compound	symmetry	system	method	remark	result	observed
W4S7Se	Pm	+1% uniaxial strain along [010]	PBE+D3(BJ)	-	hole mass (harmonic mean over directions) 0.642 m_e; energy relative to the unstrained cell 1.168 meV/atom; uniaxial stress, positive in tension 2.256 GPa	-
InGa2N3	I-4m2	+1% uniaxial strain along [001]	LDA	-	hole mass (harmonic mean over directions) 0.215 m_e	-
tungsten disulphide	#194	+1.5% strain along the [1-100] axis, no transverse cell relaxation	LDA	-	hole mass (harmonic mean over directions) 0.609 m_e	WS2 (single-layer 2H, P63/mmc): hole mass 0.45 m_e (monolayer, doped, 85 K, ARPES)
YAP (yttrium orthoaluminate)	-	+1% strain applied along the [001] axis	GGA-PBEsol	-	hole mass (harmonic mean over directions) 0.984 m_e; energy relative to the unstrained cell 0.845 meV/atom; uniaxial stress, positive in tension 2.886 GPa	-
GaScAl2O6	#146	-0.75% (0001) biaxial strain	AM05	-	hole mass (harmonic mean over directions) 1.614 m_e	-
ScGe2SbTe5	#156	+2.4% (0001) biaxial strain	LDA	doubtful: the gap is so narrow that the bands may be inverted	hole mass (harmonic mean over directions) 0.081 m_e	-
Hf3SiO8	#12	+1% (010) biaxial strain	GGA-PBE	-	hole mass (harmonic mean over directions) 2.484 m_e; energy relative to the unstrained cell 2.331 meV/atom; mean in-plane stress, positive in tension 3.542 GPa	-
ordered Ga0.8Al0.2P	#82	-	GGA-PBEsol	-	hole mass (harmonic mean over directions) 0.236 m_e	-
YGaAl4N6	#8	-	rev-vdW-DF2	doubtful	hole mass (harmonic mean over directions) 3.152 m_e	-
BaSr2MgGe2O8	#164	-	PBE+D3(BJ)	doubtful	hole mass (harmonic mean over directions) 1.772 m_e	-
KBaZrNbO6	#216	-	GGA-PBEsol	doubtful	hole mass (harmonic mean over directions) 1.382 m_e	-
Y3Sc2GaN6	#156	-	GGA-PBE	-	hole mass (harmonic mean over directions) 0.571 m_e	-
GaB3N2As2	#25	external pressure of 4 GPa	rev-vdW-DF2	doubtful: the gap is so narrow that the bands may be inverted	hole mass (harmonic mean over directions) 0.223 m_e	-
YGaN2	P3m1	-	LDA	doubtful	hole mass (harmonic mean over directions) 5.834 m_e	-
gallium orthophosphate	#82	-	GGA-PBE	doubtful	hole mass (harmonic mean over directions) 4.667 m_e	-
CaPbTe2	#123	-	PW91	doubtful	hole mass (harmonic mean over directions) 0.145 m_e	-